Crystal & Symmetry & measured & Functional & Result \\
\hline
GaInI2 & Pmma & - & HSE06 & calculated smallest direct gap 1.83 eV \\
NaBe4P3 & P-3m1 & - & HSE06 & calculated smallest direct gap 2.11 eV \\
BaCd2P2O8 & R-3 & - & HSE06 & calculated smallest direct gap 4.48 eV \\
AlLiSiS4 & I-4 & - & PBE & calculated smallest direct gap 3.41 eV \\
Gd2Si2O7 & C2/m & - & PBE & calculated smallest direct gap 3.44 eV \\
RbV2HTe2 & P4/mmm & - & r²SCAN & calculated smallest direct gap 0.53 eV \\
TlLiCl4 & C2/m & - & HSE06 & calculated smallest direct gap 3.30 eV \\
ScIBr & P63mc & - & r²SCAN+rVV10 & calculated smallest direct gap 1.09 eV \\
CrRbSe2 & R3m & - & r²SCAN & calculated smallest direct gap 1.56 eV \\
rock-salt CaO & Fm-3m & smallest direct gap 6.88 eV (NaCl type, single crystal, 2 K, direct gap at X point) & r²SCAN & calculated smallest direct gap 4.58 eV \\
TlAgF2 & Fm-3m & - & HSE06 & calculated smallest direct gap 3.75 eV; density ρ 8.83 g/cm^3; formation energy with respect to competing phases 148 meV/atom \\
AlMg2LiSe4 & Pmn21 & - & r²SCANh & calculated smallest direct gap 4.16 eV; density ρ 3.34 g/cm^3; formation energy with respect to competing phases 1 meV/atom \\
Al3CaGeS5 & P-3m1 & - & r²SCAN & calculated smallest direct gap 0.79 eV \\
Li6BBiN2 & Cmmm & - & HSE06 & calculated smallest direct gap 1.66 eV \\
SnPbF6 & R-3 & - & HSE06 & calculated smallest direct gap 6.95 eV \\
LiMgN & F-43m & LiMgN (alloy, Fm-3m): band gap 3.2 eV (photoacoustic spectroscopy) & HSE06 & calculated smallest direct gap 3.65 eV \\
AgCoF3 & C2/m & - & r²SCAN+U & calculated smallest direct gap 2.06 eV \\
thallium hexafluorogermanate & P-3m1 & - & HSE06 & calculated smallest direct gap 6.28 eV; density ρ 6.41 g/cm^3; formation energy with respect to competing phases 5 meV/atom \\
hexagonal Ge2Sb2Te5 & P-3m1 & optical gap 0.5 eV (hexagonal) & vdW-DF3-opt2 & calculated smallest direct gap 0.26 eV \\
caesium hexafluorophosphate & R-3m & - & HSE06 & calculated smallest direct gap 10.00 eV \\
CsCl-type caesium auride & Pm-3m & - & PBE & calculated smallest direct gap 1.78 eV \\
Fe3O2Br5 & C2/m & - & r²SCAN+U+rVV10 & calculated smallest direct gap 1.87 eV \\
Sc3BiTe3 & P21/m & - & HSE06 & calculated smallest direct gap 0.17 eV \\
Rb5AgO2(CO3) & Pmm2 & - & HSE06 & calculated smallest direct gap 2.45 eV \\